DFT-PBE gives a sheet of WSe2 (on the lattice of WS2) a lowest zone-centre optic mode frequency (negative when imaginary) of 170.4 cm^-1. DFT-r2SCAN gives tetragonal ordered InP0.75As0.25 (P-4m2) a lowest zone-centre optic mode frequency (negative when imaginary) of 53.15 cm^-1. DFT (LDA) gives tetragonal Ga2O2Se (I4/mmm) a lowest zone-centre optic mode frequency (negative when imaginary) of -89.06 cm^-1. WC predicts that C15 ScAl2 (Fd-3m) (+4.5% equibiaxial strain in (001), other strain components zero) has a lowest zone-centre optic mode frequency (negative when imaginary) of 131.3 cm^-1. PET-MAD-S 1.6 (machine-learned potential) predicts that W3MoO12 (P4mm) has a lowest zone-centre optic mode frequency (negative when imaginary) of -178.3 cm^-1. PET-OMat-S (machine-learned potential) gives monoclinic Au2CuSn3 (Cm) a lowest zone-centre optic mode frequency (negative when imaginary) of 34.44 cm^-1. DFT-r2SCAN predicts that Mg2GaVP4 (I-4) (+2% biaxial strain in the (100) plane, other dimensions held) has a lowest zone-centre optic mode frequency (negative when imaginary) of 101.4 cm^-1. DFT-PBE gives cubic ordered Ge0.125Si0.875 (P-43m) (uniaxially strained by -2% along [111]) a lowest zone-centre optic mode frequency (negative when imaginary) of 114.5 cm^-1. DFT-PBE gives trigonal tin dioxide (P3_221) a lowest zone-centre optic mode frequency (negative when imaginary) of 94.13 cm^-1, a direction-averaged optical dielectric constant of 3.652 and a n_avg (long-wavelength limit, mean over directions) of 1.911. When SnO2 (P42/mnm) is measured, the electronic permittivity is 4.05 (average over crystal directions) and the refractive index is 2 (mean index). optB88-vdW predicts that rhombohedral germanium selenide has a lowest zone-centre optic mode frequency (negative when imaginary) of 103.2 cm^-1. MACE-MPA-0 (machine-learned potential) predicts that tetragonal Cd2ZrHfO6 (P4/mmm) has a lowest zone-centre optic mode frequency (negative when imaginary) of -192.5 cm^-1. DFT-PBEsol predicts that rhombohedral CdZnSeTe (R3m) (uniaxially strained by +1.5% along [1-100]) has a lowest zone-centre optic mode frequency (negative when imaginary) of 37.63 cm^-1. DFT-PBEsol gives trigonal Mg6S4SeTe (P3m1) a lowest zone-centre optic mode frequency (negative when imaginary) of 27.60 cm^-1. PET-OMat-S (machine-learned potential) gives tetragonal Pt2NCl (P-4m2) (-1.6% (001) biaxial strain) a lowest zone-centre optic mode frequency (negative when imaginary) of 100.0 cm^-1. PET-OMat-S (machine-learned potential) gives LiLu4ScS8 (F-43m) a lowest zone-centre optic mode frequency (negative when imaginary) of 48.18 cm^-1. DFT-PBEsol gives FeB-type TiSi (Pnma) (+1% uniaxial strain along [010], other dimensions held) a lowest zone-centre optic mode frequency (negative when imaginary) of 170.7 cm^-1. DFT-PBEsol predicts that tetragonal ordered TlCl0.5Br0.5 (P4/mmm) has a lowest zone-centre optic mode frequency (negative when imaginary) of 15.70 cm^-1. Tersoff (force field) predicts that trigonal ordered Ge0.25Si0.75 (P3m1) (-1% (10-10) biaxial strain) has a lowest zone-centre optic mode frequency (negative when imaginary) of 141.5 cm^-1. DFT-PBEsol gives rhombohedral GaAlPAs (R3m) (+1% equibiaxial strain in (11-20), other strain components zero) a lowest zone-centre optic mode frequency (negative when imaginary) of 82.05 cm^-1. revPBE predicts that CuAu-I ordered InGaAs2 (P-4m2) (+0.75% biaxial strain in the (001) plane) has a lowest zone-centre optic mode frequency (negative when imaginary) of 61.36 cm^-1. PET-OMAD-S (machine-learned potential) predicts that cubic Sn2MgIn (Fm-3m) has a lowest zone-centre optic mode frequency (negative when imaginary) of 61.41 cm^-1. BLYP predicts that cubic Ni3ZnN (Pm-3m) has a lowest zone-centre optic mode frequency (negative when imaginary) of 125.6 cm^-1. PET-OMAD-S (machine-learned potential) gives hexagonal lanthana (+4.5% shear, axes [1-100] and [11-20]) a lowest zone-centre optic mode frequency (negative when imaginary) of 99.16 cm^-1. MACE-MPA-0 (machine-learned potential) gives monoclinic In3Au5Se4 (C2/m) a lowest zone-centre optic mode frequency (negative when imaginary) of -53.05 cm^-1.